First-principles data

PBEsol gives BaMgLaBiO5 in Imm2 (remark: doubtful: the cell and its end members may not have kept one structure) a ΔH_mix relative to BaMgLa2O5 (Immm) and BaMgBi2O5 (Immm) of -8.764 meV/atom. HSE06 predicts that Ca2CdSb2 in Cmc21 has a volume of 30.0 Å^3/atom. Experiment gives Ca2CdSb2 (Pnma) a volume of 29.25 Å³/atom (120 K, diffraction). TASK predicts that ThZrN2I2 in P4mm has a hole effective mass (harmonic mean over directions) of 0.580 mₑ. r2SCAN predicts that the (100) surface of SrSeO3 in P21/m (4.2 Å film) has a CBM depth below vacuum of 1.29 eV.